First-principles data

When the (111) facet of Pd7Sb (Fm-3m) is calculated with RPBE, the energy of carbon adsorption with the revised Perdew–Burke–Ernzerhof (RPBE) functional is 2.38 eV.
When LiGaSi2N4 (Pm) is calculated with DFT (r2SCAN), the magnetization M is 0.0 Bohr magnetons per atom.
We ran DFT (PBEsol) on F/3C-SiC(111) (Si face, ε = −0.5%) (remark: counted from the hydrogen-terminated face) and found that its induced surface stress Δσs is -0.0654 N/m.
We ran DFT (r2SCAN) on ThPt2 (Fd-3m) and found that its formation energy is -1.1 eV per atom.
We ran PBE on Os3Ir-covered Ru(0001) at P = 100 Pa and T = 300 °C (remark: counted from water less hydrogen) and found that its O adsorbate energy is -0.15 eV.
When PdRhTe2 (P-3m1) is calculated with BEEF-vdW, the formation energy is -0.3 eV per atom.
When WReSiB (Cmcm) is calculated with DFT (r2SCAN), the magnetization M is 0.0 Bohr magnetons per atom.
When GaSb, doped with 10^19.26 cm⁻³ Zn, grown at 415 °C with anion share 0.55 and 10^−4 bar of hydrogen, annealed at 350 °C is calculated with r2SCAN (remark: an upper limit), the log10 of the compensating charge density in cm⁻³ is 12.
We ran DFT (r2SCAN) on Tb3AlC (Pm-3m) and found that its mass density is 7.26 g/cm3 and its D(EF) is 0.137 per eV per atom.
We ran DFT (r2SCAN) on CaSi (Pnma) and found that its V/N is 24 Å³ per atom. Experimentally, CaSi (Cmcm) has a volume of 24.22 Å³/atom (diffraction).
When HfO2: monoclinic HfO2 with 1 Ag, 1 C, 1 O and 1 H added, in charge state +2, structure 9c5c06 is calculated with DFT (r2SCAN), the energy relative to the starting structure is -0.15 eV.
When the (001) facet of Er3Ni2Bi3 (Imm2) is calculated with PET-MAD, on a structure that it relaxed and DFT didn't, the adsorption energy E_ads of CH3 (structure optimized and energy computed with a machine-learning interatomic potential) is -0.08 eV.
When Si: silicon with 2 C, 1 N and 1 H added, and 1 Si removed, structure b7dbc2 is calculated with PBEsol, the energy relative to the starting structure is -3.88 eV.
When the (111) facet of CoGaGe (P4/nmm) is calculated with RPBE, the energy of carbon adsorption with the revised Perdew–Burke–Ernzerhof (RPBE) functional is 3.31 eV.
When full-Heusler MgPd2Sb is calculated with DFT (r2SCAN), the magnetization M is 0.0 Bohr magnetons per atom.
When KSn2Cl5 (I4/mcm) is calculated with hybrid DFT (HSE06), the calculated Eg is 3.7 eV.